Calculated properties

[HISS] Sc3Zr in P-6m2, (11-20) facet, film thickness 9.8 Å: theoretical band gap = 0.0 eV
[r2SCAN] La2SbO2 in I4/mmm, (100) facet, film thickness 8.0 Å: theoretical band gap = 0.0 eV; vs experimental value: La2SbO2 (anti-ThCr2Si2 type tetragonal, I4/mmm): band gap 0.17 eV (film, optical absorption)
[HSE06] Ag3GeS4 in Pmn21: theoretical band gap = 0.0 eV
[HSEsol] Cd4HgSeTe4 in Imm2, (100) facet, film thickness 9.1 Å: theoretical band gap = 1.9 eV
[LDA] Pb3S2Se in Immm, (010) surface, 12.0 Å film: theoretical band gap = 1.1 eV
[HSE06] Ba2MgF6, (100) film, about 8 Å thick (on the ordered crystal's own axes): theoretical band gap = 7.6 eV
[r2SCAN] CoPtNi3Al3 in Amm2: theoretical band gap = 0.0 eV
[HSE06] AgCoF4 in Cmmm, (010) facet, film thickness 3.6 Å (remark: not the ground state): theoretical band gap = 2.8 eV
[r2SCAN] CoAuSn4 in R-3m, (10-10) surface, 7.7 Å film: theoretical band gap = 0.0 eV
[HSE06] ZrV2B2 in I4/mmm, (100) facet, film thickness 8.5 Å: theoretical band gap = 0.0 eV
[HSE06] MgCdZn2S4 in Cm: theoretical band gap = 2.9 eV
[HISS+SOC] Y4Ga2O in I4/mmm: theoretical band gap = 0.0 eV